Computed values

intermetallic La2IrCu3 in R-3m was studied in DFT-r2SCAN, where its shear modulus equals 20 GPa and its elastic modulus equals 58 GPa. AlB2-type NbB2 in P6/mmm was studied in DFT-r2SCAN, where its shear modulus equals 212 GPa and its elastic modulus equals 514 GPa. Experiment gives it a Young's modulus of 637 GPa (298 K). Within DFT-r2SCAN, Dy2TlN (dysprosium thallium nitride) in P6_3/mmc is found to have a shear modulus of 53 GPa and an elastic modulus of 133 GPa. Within DFT-r2SCAN, Nb3Ge2 (niobium germanide) in P6_3/mcm is found to have a shear modulus of 87 GPa and an elastic modulus of 227 GPa. Dy5Ni2Sb (dysprosium nickel antimonide) in I4/mcm was studied in r²SCAN+rVV10, where its shear modulus equals 26 GPa and its elastic modulus equals 70 GPa. Within DFT-r2SCAN, intermetallic LaMg6Sn2 in P4/mmm is found to have a shear modulus of 25 GPa and an elastic modulus of 65 GPa. A15 Nb3Si was studied in DFT-PBEsol, where its shear modulus equals 88 GPa and its elastic modulus equals 228 GPa. Within DFT-r2SCAN, Pd5PbSb (palladium lead antimonide) in P4/mmm is found to have a shear modulus of 32 GPa and an elastic modulus of 88 GPa. Within r²SCAN+U, Li4Mn3Ti5O16 in P21 is found to have a shear modulus of 57 GPa and an elastic modulus of 147 GPa. Within r²SCAN+rVV10, Zn3PI2Br in Pm is found to have a shear modulus of 16 GPa and an elastic modulus of 41 GPa. Within DFT-r2SCAN, MgAl2O4 in Imma is found to have a shear modulus of 117 GPa and an elastic modulus of 293 GPa. Experimentally, MgAl2O4 (Fd-3m) has a Young's modulus of 273 GPa (ceramic). Experimentally, MgAl2O4 (spinel, Fd-3m) has a shear modulus of 108.5 GPa (298 K). Within r²SCAN+U, Pt2CrTaO8 (platinum chromium tantalum oxide) in Immm is found to have a shear modulus of 93 GPa and an elastic modulus of 249 GPa. Within DFT-r2SCAN, Fe2Co5Si in Pbam is found to have a shear modulus of 88 GPa and an elastic modulus of 230 GPa. Within r²SCAN+rVV10, podlesnoite (BaCa2C2O6F2) is found to have a shear modulus of 35 GPa and an elastic modulus of 91 GPa. GeSCl2 in Pnna was studied in r²SCAN+rVV10, where its shear modulus equals 6 GPa and its elastic modulus equals 13 GPa. perovskite GaPrO3 was studied in r²SCAN+rVV10, where its shear modulus equals 92 GPa and its elastic modulus equals 237 GPa. Within DFT-r2SCAN, intermetallic ErMgAu in P-62m is found to have a shear modulus of 26 GPa and an elastic modulus of 70 GPa. ilmenite-type SnMnO3 in R-3 was studied in r²SCAN+U+rVV10, where its shear modulus equals 58 GPa and its elastic modulus equals 156 GPa. Within DFT (LDA), TaGe2 in P6222 is found to have a shear modulus of 121 GPa and an elastic modulus of 295 GPa. Within DFT-r2SCAN, GdMoO4F in P21/c is found to have a shear modulus of 36 GPa and an elastic modulus of 96 GPa. Sb4Se3 in R-3m was studied in r²SCAN+rVV10, where its shear modulus equals 21 GPa and its elastic modulus equals 54 GPa. Within r²SCAN+rVV10, C2H4O2N2 in P2_1/c is found to have a shear modulus of 7 GPa and an elastic modulus of 20 GPa. Within DFT-r2SCAN, ordered Hg0.5Cd0.5Te in R3m is found to have a shear modulus of 14 GPa and an elastic modulus of 37 GPa. NaCl-type MnTe was studied in DFT-r2SCAN, where its shear modulus equals 34 GPa and its elastic modulus equals 84 GPa. Measurements on MnTe (F-43m) find a Young's modulus of 34 GPa (film, nanoindentation on the). anti-ThCr2Si2-type BiGd2O2 was studied in DFT-r2SCAN, where its shear modulus equals 36 GPa and its elastic modulus equals 92 GPa. ordered Mg1.5Hg0.5Rh in C2/m was studied in DFT-r2SCAN, where its shear modulus equals 49 GPa and its elastic modulus equals 127 GPa. lanthanum iron garnet (Fe5La3O12) was studied in r²SCAN+U, where its shear modulus equals 69 GPa and its elastic modulus equals 179 GPa. Within DFT-r2SCAN, intermetallic Ti4Nb3Mo2 in P-1 is found to have a shear modulus of 48 GPa and an elastic modulus of 130 GPa. Within r²SCAN+rVV10, ZnMoN2 (zinc molybdenum nitride) in P6_3mc is found to have a shear modulus of 125 GPa and an elastic modulus of 323 GPa. Tl3VSe2S2 in Fmm2 was studied in r²SCAN+rVV10, where its shear modulus equals 10 GPa and its elastic modulus equals 26 GPa. MoCrC (molybdenum chromium carbide) in P2_1/c was studied in DFT-r2SCAN, where its shear modulus equals 123 GPa and its elastic modulus equals 309 GPa. Within DFT-r2SCAN, Mn4Ta2O9 (manganese tantalum oxide) in P-3c1 is found to have a shear modulus of 54 GPa and an elastic modulus of 146 GPa.